| Compound | Space group | Case | Method | Remark | Result | experimental value |
|---|---|---|---|---|---|---|
| calcium peroxide (CaO₂) | Pa3̄, No. 205 | - | r²SCAN+D3(BJ) | - | calculated smallest direct gap 4.106 eV | - |
| SrCaLa2Au | P4/mmm | on the lattice of SrCaLa2Rh | r2SCAN | - | mean distance to the nearest neighbour 3.080 Å; mean distance from the Au site to its 6 nearest neighbours 2.875 Å | - |
| TiMnNiAl intermetallic | F4̄3m, No. 216 | - | LDA | - | volume 11.9 Å³ per atom | - |
| tungsten indium oxide WInO₄ | Cmmm, No. 65 | - | LDA | - | density of states within about 0.2 eV of the Fermi level 0.227 states/eV per atom | - |
| GeS | Cmc21 | on the lattice of SnS | r²SCAN+rVV10 | - | calculated smallest direct gap 1.897 eV | unstrained GeS (Pnma): smallest direct gap 1.6 eV (single crystal, room-temperature absorption) |
| C49 TiSi2 | Cmcm | -1% biaxial strain in the (100) plane | r2SCAN | - | longest distance from Ti to its first shell of neighbours 2.799 Å; strain normal to the (100) plane 0.599 % | - |
| CdZn₂C₃N₆ | C2/m, No. 12 | - | PET-OMat-S (machine-learned potential) | - | transverse speed of sound in a polycrystal 2.599 km/s; elastic Debye temperature 381.9 K | - |
| barium magnesium gallium silicide BaMg₄Ga₂Si | P4/mmm, No. 123 | - | HSE06 | - | volume 24.1 Å³ per atom | - |
| CaZn3O4 | Pm-3m | - | PET-OMAD-S (machine-learned potential) | - | volume 10.7 Å³ per atom | - |
| Ga₂CuAsS₂ | I4̄m2, No. 119 | [100] axis strained uniaxially by -2% | HISS | - | calculated band gap 1.70 eV | - |
| sodium lanthanum bismuth sulfide Na₂LaBiS₄ | P2/m, No. 10 | [100] axis strained uniaxially by +1% | PET-OMat-S (machine-learned potential) | - | volume 25.3 Å³ per atom | - |
| Zr₂Cu₄ZnAl intermetallic | P3̄m1, No. 164 | using the Zr₂Ni₄ZnAl cell parameters | PBEsol | - | resistivity at 300 K 32.0 μΩ cm | - |
| Mg₄RbP₂As | P4/mmm, No. 123 | [100] axis strained uniaxially by +1.2% | HSE06 | - | lowest optical phonon at the zone centre (negative if imaginary) 25.38 cm⁻¹ | - |
| Al₄AsSe₃ | I4/mmm, No. 139 | - | HISS | - | calculated band gap 0.00 eV | - |
| TaNa₂SBr₅ | I4mm, No. 107 | - | TASK | doubtful | hole mass (harmonic mean over directions) 1.620 m_e | - |
| calcium zinc phosphide CaZnP | C2/m, No. 12 | - | evGW0@r²SCAN | - | calculated band gap 1.38 eV | - |
| CaAl | Cmcm | - | HSE06 | - | calculated band gap 0.00 eV | - |
| PbB2HfSe6 | R-3 | - | r2SCAN | - | volume 25.3 Å³ per atom | - |
| PtCdAg₂ intermetallic | P4mm, No. 99 | - | MACE-MPA-0 (machine-learned potential) | - | shear modulus (Hill average) 33.86 GPa; Young's modulus (Hill average) 91.02 GPa; elastic constant C11 153.3 GPa; elastic constant C12 58.97 GPa; elastic constant C13 84.93 GPa; elastic constant C33 113.7 GPa | - |
| BaYBS4 | C2/m | - | r2SCAN | - | density 3.725 g/cm³; mean distance to the nearest neighbour 2.253 Å; lattice constant a 14.39 Å; lattice constant b 6.143 Å; lattice constant c 7.499 Å; β of the conventional cell 100.6 ° | - |
| cadmium platinum arsenide CdPt₅As | P4/mmm, No. 123 | - | TM | - | volume 16.1 Å³ per atom | - |
| TaTiB4 | P6/mmm | - | r2SCAN | - | resistivity from phonons at 300 K (in the basal plane) 5.529 μΩ cm; electron-phonon coupling constant λ 0.323; electrons' mean free path at 300 K 16.18 nm | - |
| Ca3MgC6 | Pm | - | PBEsol+D3(BJ) | doubtful: it includes the strain energy of another functional's geometry | energy of formation -0.03 eV per atom | - |
| vanadium titanium carbide V₄TiC₄ | I4/m, No. 87 | - | r2SCAN | - | calculated band gap 0.00 eV | - |
| MoWTi₂S₂Se₆ | Pmm2, No. 25 | +2% biaxial strain parallel to (010) | LDA | - | density of states within about 0.4 eV of the Fermi level 0.609 states/eV per atom | - |
| scandium yttrium phosphide ScY₂P | R3̄m, No. 166 | - | r2SCAN | - | density of states within about 0.2 eV of the Fermi level 1.381 states/eV per atom; mean Fermi velocity 2.011 10⁵ m/s; Drude plasma energy (mean over directions) 2.724 eV; Drude plasma energy (in the basal plane) 2.614 eV; Drude plasma energy (along c) 2.931 eV; resistivity times mean free path, ρλ (mean over directions) 15.91 10⁻¹⁶ Ω m² | - |
| dimanganese arsenide (Mn₂As) | P4/nmm, No. 129 | - | r2SCAN | without LO-TO splitting | top optical phonon 267 cm⁻¹ | - |
| scandium(III) telluride (Sc₂Te₃) | R3̄, No. 148 | - | PBEsol | - | elastic constant C44 30.71 GPa; Poisson's ratio (Hill average) 0.221; longitudinal speed of sound in a polycrystal 3.654 km/s; transverse speed of sound in a polycrystal 2.187 km/s; elastic Debye temperature 234.8 K | - |
| BaCaCd₂Ag₂ intermetallic | P3̄m1, No. 164 | - | PBEsol | - | density of states within about 0.2 eV of the Fermi level 0.615 states/eV per atom; shear modulus (Hill average) 15.13 GPa; Young's modulus (Hill average) 40.13 GPa; elastic constant C11 76.11 GPa; elastic constant C12 41.15 GPa; elastic constant C13 23.36 GPa | - |
| mercury chromium fluoride HgCrF₆ | R3̄, No. 148 | - | HSE06 | - | largest spin moment on one atom 1.735 μB | - |
| RbAsS₂ | Cc, No. 9 | +2% (010) biaxial strain, out-of-plane dimension fixed | r2SCAN | without LO-TO splitting | top optical phonon 435 cm⁻¹ | - |
| WRuCoCu intermetallic | Pmmm, No. 47 | - | r²SCAN+rVV10 | - | density of states within about 0.2 eV of the Fermi level 0.460 states/eV per atom; mean Fermi velocity 3.385 10⁵ m/s | - |